| Compound | Space group | Case | Theory | Volume [Å³ per atom] | lab value |
|---|---|---|---|---|---|
| ordered Cs0.5Na0.5InSi | P4mm | - | PET-MAD-S 1.6 (machine-learned potential) | 30.7 | - |
| LaAg2Ga2 | I4/mmm | - | rev-vdW-DF2 | 21.4 | - |
| Al7P5Sb2 | R3m | - | HSE06 hybrid DFT | 22.8 | - |
| LiCuHfBr6 | R3 | - | DFT (PBEsol) | 27.2 | - |
| Sc2Ag3 | I4/mmm | - | GAM | 20.7 | - |
| L12 TiPd3 | Pm-3m | +3% uniaxial strain along [111] | HSE06 hybrid DFT | 14.9 | unstrained TiPd3 (Pm-3m): volume = 13.94 Å³/atom (diffraction) |
| Ba2Te2SeS | P1 | -1.2% biaxial strain in the (001) plane | PET-OMat-S (machine-learned potential) | 37.3 | - |
| CdI2-type tin(IV) selenide | - | - | rVV10 | 27.2 | volume = 25.74 Å³/atom (diffraction) |